DFT results

Crystal, Space group, Case, Functional, Remark, Result, experimental value
AlB₄N₅, I-4m2, -2.25% (001) biaxial strain, PBEsol, -, static relative permittivity 8.5, -
Na2AgBr3, Immm, -, SevenNet-l3i5+D3(BJ) (machine-learned potential), -, formation energy per atom -1.33 eV per atom, -
NaCl-type gallium mononitride, -, +2% strain applied along the [001] axis, BEEF-vdW, -, strain-induced change in total energy 2.264 meV/atom; uniaxial normal stress (compression negative) 3.696 GPa, -
CGaNbTi, P-6m2, -, PET-OMat-S (machine-learned potential), -, average volume per atom 14.3 Å³ per atom, -
Al₈NP₇, P-4m2, -, PBEsol, -, formation energy per atom -0.61 eV per atom, -
CuInSiSe4, I-4, -, r2SCAN, -, formation energy per atom -0.54 eV per atom, -
Hf2ZrSe4Te2, P3m1, -, rVV10, -, softest optical mode frequency at q = 0 (negative if unstable) 17.68 cm⁻¹, -
WCu4, I4/m, -, vdW-DF-C09, doubtful: it includes the strain energy of another functional's geometry, formation energy per atom 0.38 eV per atom, -
Hf₂MgSn, P4/mmm, -, PBEsol, -, average volume per atom 20.6 Å³ per atom, -
cubic BaZrO3, Pm-3m, +1% uniaxial strain along [001], PBEsol, -, calculated VBM–CBM gap 3.12 eV, "unstrained BaZrO3 (cubic perovskite, Pm-3m): band gap = 4.8 eV (powder, UV-visible spectroscopy)"
AlGa₃N₃P, Pm, -0.8% strain applied along the [100] axis, SevenNet-0 (machine-learned potential), without LO-TO splitting, ω_max(Γ) 527 cm⁻¹, -
Al₇P₄Sb₃, R3m, -, r2SCAN, -, electron effective mass 0.37 m₀, -
MgVO3, Cmcm, -, PET-OMat-S+D3(BJ) (machine-learned potential), without LO-TO splitting, ω_max(Γ) 966 cm⁻¹, -
Ir₃MoRu₃W, Amm2, -, r2SCAN, -, formation energy per atom -0.28 eV per atom, -
stannite CdCu₂GeTe₄, -, at 1 GPa, MACE-MPA-0+D3(BJ) (machine-learned potential), without LO-TO splitting, ω_max(Γ) 221 cm⁻¹, -
SZr₂, P-3m1, -, SCAN, -, N(E) within ~0.2 eV of E_F 0.355 states/eV per atom; mean Fermi velocity ⟨v_F⟩ 4.011 10⁵ m/s, -
ClFPtTe, P-1, -, rVV10, doubtful, harmonic mean of the directional hole effective masses 1.770 m₀, -
In5PAs2Sb2, Imm2, -, HSE06, -, average volume per atom 30.3 Å³ per atom, -
B₂BaCdO₆Sr, Cm, -, BLYP, doubtful, harmonic mean of the directional hole effective masses 1.496 m₀, -
tetragonal SiS2, I-42d, "+1.6% biaxial strain in the (100) plane, other dimensions held", MACE-MPA-0 (machine-learned potential), -, strain-induced change in total energy 2.691 meV/atom; half-trace of the in-plane stress tensor (compression negative) 1.124 GPa, -
MgAl2O4, Cmcm, -, r2SCAN, without LO-TO splitting, ω_max(Γ) 807 cm⁻¹, "MgAl2O4 (cubic spinel, Fd-3m): highest zone-centre phonon = 768 cm⁻¹ (single crystal, confocal Raman)"
Ca2Co2AgAuGe4, C222, -, optB86b-vdW, not the ground state, net spin moment 0.22 μ_B/atom, -
K2CdSiTe4, I-42m, +2.4% shear strain between [110] and [001], PBEsol, -, softest optical mode frequency at q = 0 (negative if unstable) 39.94 cm⁻¹, -
Ba₂BiIrO₆, P-1, -, HSE06, -, net spin moment 0.20 μ_B/atom, -